Calculated properties

YCuSc4S8 (R3m) by r2SCAN shifted to the HSE06 gap → refractive index n (λ → ∞) 2.54, electronic dielectric constant 6.47, index of refraction n for 589 nm light 2.85, long-wavelength Δn 0.001, birefringence Δn at 589 nm 0.010, threshold energy for direct absorption of 1 per micrometer 2.18 eV
CsNpNbO6 (Imma) by r2SCAN shifted to the HSE06 gap → refractive index n (λ → ∞) 2.12, electronic dielectric constant 4.50, index of refraction n for 589 nm light 2.21, long-wavelength Δn 0.041, birefringence Δn at 589 nm 0.044, Abbe number (νd) 17
RbSrSb (Pnma) by r2SCAN+rVV10 shifted to the HSE06 gap → refractive index n (λ → ∞) 2.52, electronic dielectric constant 6.33, index of refraction n for 589 nm light 3.06, long-wavelength Δn 0.028, birefringence Δn at 589 nm 0.139, threshold energy for direct absorption of 1 per micrometer 2.20 eV
TaSbF10 (P-1) by r2SCAN+rVV10 shifted to the HSE06 gap → refractive index n (λ → ∞) 1.49, electronic dielectric constant 2.23, index of refraction n for 589 nm light 1.50, long-wavelength Δn 0.038, birefringence Δn at 589 nm 0.040, Abbe number (νd) 71
RbKTiCl6 (P312) by r2SCAN+rVV10 shifted to the HSE06 gap → refractive index n (λ → ∞) 1.74, electronic dielectric constant 3.03, index of refraction n for 589 nm light 1.81, long-wavelength Δn 0.006, birefringence Δn at 589 nm 0.015, Abbe number (νd) 13
rocksalt ScN (Fm-3m) by r2SCAN shifted to the HSE06 gap → refractive index n (λ → ∞) 2.95, electronic dielectric constant 8.72, index of refraction n for 589 nm light 3.78, threshold energy for direct absorption of 1 per micrometer 2.01 eV, calculated absorption edge offset above Eg 1.09 eV, threshold energy for direct absorption of 10 per micrometer 2.10 eV [lab value: refractive index 2.46; ScN (Fm-3m): electronic permittivity 8.3 (film, spectroscopic ellipsometry)]
BaNdZn3GaO7 (P63mc) by r2SCAN shifted to the HSE06 gap → refractive index n (λ → ∞) 1.88, electronic dielectric constant 3.52, index of refraction n for 589 nm light 1.91, long-wavelength Δn 0.011, birefringence Δn at 589 nm 0.011, Abbe number (νd) 31
K2Mg3GeAs4 (C222) by r2SCAN+rVV10 shifted to the HSE06 gap → refractive index n (λ → ∞) 2.78, electronic dielectric constant 7.74, index of refraction n for 589 nm light 2.75, long-wavelength Δn 0.043, birefringence Δn at 589 nm 0.243, threshold energy for direct absorption of 1 per micrometer 1.52 eV
Na3PrTm2S6 (C2/m) by r2SCAN shifted to the HSE06 gap → refractive index n (λ → ∞) 2.22, electronic dielectric constant 4.91, index of refraction n for 589 nm light 2.32, long-wavelength Δn 0.119, birefringence Δn at 589 nm 0.147, Abbe number (νd) 15
TeO2 (Pnma) by r2SCAN+rVV10 shifted to the HSE06 gap → refractive index n (λ → ∞) 2.24, electronic dielectric constant 5.03, index of refraction n for 589 nm light 2.31, long-wavelength Δn 0.358, birefringence Δn at 589 nm 0.403, Abbe number (νd) 24 [lab value: TeO2 (alpha, tetragonal paratellurite, P41212): electronic permittivity 5.38 (single crystal, along c, 300 K, FT-IR reflectance); TeO2 (phase not stated): refractive index 2.26 (single crystal, at 630 nm, anomalous Bragg diffraction geometry); TeO2 (tellurite, Pbca): size of the birefringence 0.35 (single crystal, at 671 nm)]
Sr3MgCoO6 (C2/c) by r2SCAN+U shifted to the HSE06 gap → refractive index n (λ → ∞) 2.08, electronic dielectric constant 4.34, index of refraction n for 589 nm light 2.19, long-wavelength Δn 0.070, birefringence Δn at 589 nm 0.091, Abbe number (νd) 12
C12H13N5O2 (P-1) by r2SCAN+rVV10 shifted to the HSE06 gap → refractive index n (λ → ∞) 1.88, electronic dielectric constant 3.55, index of refraction n for 589 nm light 2.01, long-wavelength Δn 0.587, birefringence Δn at 589 nm 0.725, Abbe number (νd) 7.2
AgP3O8 (C2/m) by r2SCAN shifted to the HSE06 gap → refractive index n (λ → ∞) 1.67, electronic dielectric constant 2.77, index of refraction n for 589 nm light 1.68, long-wavelength Δn 0.042, birefringence Δn at 589 nm 0.044, Abbe number (νd) 72
olivine-type NaErGeO4 by r2SCAN shifted to the HSE06 gap → refractive index n (λ → ∞) 1.72, electronic dielectric constant 2.96, index of refraction n for 589 nm light 1.74, long-wavelength Δn 0.027, birefringence Δn at 589 nm 0.028, Abbe number (νd) 51
RbBaPaS4 (I4mm) by r2SCAN+rVV10 shifted to the HSE06 gap → refractive index n (λ → ∞) 2.27, electronic dielectric constant 5.14, index of refraction n for 589 nm light 2.45, long-wavelength Δn 0.044, birefringence Δn at 589 nm 0.018, threshold energy for direct absorption of 1 per micrometer 2.79 eV
SrLa2Se4 (Pnma) by r2SCAN+rVV10 shifted to the HSE06 gap → refractive index n (λ → ∞) 2.53, electronic dielectric constant 6.41, index of refraction n for 589 nm light 2.75, long-wavelength Δn 0.006, birefringence Δn at 589 nm 0.026, threshold energy for direct absorption of 1 per micrometer 2.78 eV
SrV13O18 (P1) by r2SCAN+U shifted to the HSE06 gap → refractive index n (λ → ∞) 2.66, electronic dielectric constant 7.10, index of refraction n for 589 nm light 3.60, long-wavelength Δn 0.332, birefringence Δn at 589 nm 1.780, threshold energy for direct absorption of 1 per micrometer 1.67 eV
Cs2LiNp3O12 (R-3m) by r2SCAN shifted to the HSE06 gap → refractive index n (λ → ∞) 2.09, electronic dielectric constant 4.36, index of refraction n for 589 nm light 2.20, long-wavelength Δn 0.133, birefringence Δn at 589 nm 0.229, threshold energy for direct absorption of 1 per micrometer 3.24 eV
NaNpVCl6 (P-31c) by r2SCAN+U+rVV10 shifted to the HSE06 gap → refractive index n (λ → ∞) 1.75, electronic dielectric constant 3.06, index of refraction n for 589 nm light 1.78, long-wavelength Δn 0.062, birefringence Δn at 589 nm 0.071, Abbe number (νd) 39
KNaIn2Cl8 (I-4) by r2SCAN+rVV10 shifted to the HSE06 gap → refractive index n (λ → ∞) 1.72, electronic dielectric constant 2.95, index of refraction n for 589 nm light 1.74, long-wavelength Δn 0.024, birefringence Δn at 589 nm 0.027, Abbe number (νd) 36
In2(SO4)3·5H2O (P-1) by r2SCAN+rVV10 shifted to the HSE06 gap → refractive index n (λ → ∞) 1.56, electronic dielectric constant 2.44, index of refraction n for 589 nm light 1.57, long-wavelength Δn 0.016, birefringence Δn at 589 nm 0.016, Abbe number (νd) 76 [lab value: In2(SO4)3(H2O)5 (phase not stated): refractive index 1.53 (at 589 nm, greatest principal value)]
TlBiTe2 (R-3m) by r2SCAN+rVV10 shifted to the HSE06 gap → refractive index n (λ → ∞) 4.82, electronic dielectric constant 23.2, index of refraction n for 589 nm light 7.83, long-wavelength Δn 0.002, birefringence Δn at 589 nm 0.210, threshold energy for direct absorption of 1 per micrometer 1.07 eV
La3Tc2O10 (C2/m) by r2SCAN shifted to the HSE06 gap → refractive index n (λ → ∞) 2.78, electronic dielectric constant 7.74, index of refraction n for 589 nm light 2.57, long-wavelength Δn 0.648, birefringence Δn at 589 nm 0.291, threshold energy for direct absorption of 1 per micrometer 1.15 eV
C12H14O3 (P-1) by r2SCAN+rVV10 shifted to the HSE06 gap → refractive index n (λ → ∞) 1.63, electronic dielectric constant 2.66, index of refraction n for 589 nm light 1.65, long-wavelength Δn 0.062, birefringence Δn at 589 nm 0.070, Abbe number (νd) 49
hexagonal BaH2 by r2SCAN shifted to the HSE06 gap → refractive index n (λ → ∞) 2.07, electronic dielectric constant 4.29, index of refraction n for 589 nm light 2.17, long-wavelength Δn 0.079, birefringence Δn at 589 nm 0.099, Abbe number (νd) 14
CH4NaO7P2Sm (P21/c) by r2SCAN+rVV10 shifted to the HSE06 gap → refractive index n (λ → ∞) 1.67, electronic dielectric constant 2.80, index of refraction n for 589 nm light 1.69, long-wavelength Δn 0.023, birefringence Δn at 589 nm 0.024, Abbe number (νd) 68
Li2LaAlH8 (P-1) by r2SCAN shifted to the HSE06 gap → refractive index n (λ → ∞) 2.14, electronic dielectric constant 4.56, index of refraction n for 589 nm light 2.25, long-wavelength Δn 0.123, birefringence Δn at 589 nm 0.151, Abbe number (νd) 13
NbCoRuSn (F-43m) by r2SCAN shifted to the HSE06 gap → refractive index n (λ → ∞) 4.74, electronic dielectric constant 22.4, index of refraction n for 589 nm light 6.38, threshold energy for direct absorption of 1 per micrometer 1.59 eV, calculated absorption edge offset above Eg 0.98 eV, threshold energy for direct absorption of 10 per micrometer 1.68 eV
C28H16Cu2FeN12 (P-1) by r2SCAN+rVV10 shifted to the HSE06 gap → refractive index n (λ → ∞) 1.90, electronic dielectric constant 3.59, index of refraction n for 589 nm light 1.98, long-wavelength Δn 0.355, birefringence Δn at 589 nm 0.414, threshold energy for direct absorption of 1 per micrometer 2.76 eV
C13H15ClO7 (P1) by r2SCAN+rVV10 shifted to the HSE06 gap → refractive index n (λ → ∞) 1.79, electronic dielectric constant 3.22, index of refraction n for 589 nm light 1.88, long-wavelength Δn 0.441, birefringence Δn at 589 nm 0.570, Abbe number (νd) 10
C15H16O3S (Pc) by r2SCAN+rVV10 shifted to the HSE06 gap → refractive index n (λ → ∞) 1.79, electronic dielectric constant 3.22, index of refraction n for 589 nm light 1.84, long-wavelength Δn 0.318, birefringence Δn at 589 nm 0.366, Abbe number (νd) 22
Na2TlSbCl6 (R3) by r2SCAN shifted to the HSE06 gap + spin-orbit coupling → refractive index n (λ → ∞) 1.93, electronic dielectric constant 3.74, index of refraction n for 589 nm light 2.01, long-wavelength Δn 0.017, birefringence Δn at 589 nm 0.020, Abbe number (νd) 15